DFT-LDA run on Al6Cu3Ni2Pt (I4mm) (remark: doubtful: it includes the strain energy of another functional's geometry) finished: ΔEf = -0.49 eV atom⁻¹
DFT (PBEsol) run on Ag2AlGaSe8Zn4 (Amm2) finished: ΔEf = -0.57 eV atom⁻¹
DFT (r2SCAN) run on O8Ti3V (Immm) finished: ΔEf = -3.17 eV atom⁻¹
MACE-MPA-0 (machine-learned potential) run on B31 rhodium germanide finished: ΔEf = -0.57 eV atom⁻¹; vs measured: formation enthalpy = -113.8 kJ/mol (direct synthesis calorimetry)
DFT (PBEsol) run on RbKMg2BiSb (Imm2) finished: ΔEf = -0.54 eV atom⁻¹
hybrid DFT (HSE06) run on Pd3Te2 (Cmcm) (remark: doubtful: it includes the strain energy of another functional's geometry) finished: ΔEf = -0.49 eV atom⁻¹
hybrid DFT (HSE06) run on B4Ni6PdPt (Amm2) (remark: doubtful: it includes the strain energy of another functional's geometry) finished: ΔEf = -0.18 eV atom⁻¹
DFT (r2SCAN) run on BaOsFeO6 (P312) finished: ΔEf = -1.72 eV atom⁻¹
DFT (r2SCAN) run on CLa4Se3 (P2/c) finished: ΔEf = -1.79 eV atom⁻¹
PET-OMAD-S (machine-learned potential) run on BaGeP2 (I-42d) finished: ΔEf = -0.57 eV atom⁻¹
hybrid DFT (HSE06) run on KNa3Nb4O12 (Im-3m) finished: ΔEf = -2.63 eV atom⁻¹
MACE-MPA-0 (machine-learned potential) run on BaIrNiSi2 (I-4m2) finished: ΔEf = -0.62 eV atom⁻¹
DFT (r2SCAN) run on AlC3Ti2W2 (P-6m2) finished: ΔEf = -0.44 eV atom⁻¹
DFT-LDA run on Ba2MgO3 (C2/c) (remark: doubtful: it includes the strain energy of another functional's geometry) finished: ΔEf = -3.00 eV atom⁻¹
DFT (PBEsol) run on SnS (P4/nmm) finished: ΔEf = -0.47 eV atom⁻¹; vs measured: SnS (Pnma): formation enthalpy = -100 kJ/mol (298 K)
DFT (r2SCAN) run on Ba8Ge3P8Sn (P1) finished: ΔEf = -1.03 eV atom⁻¹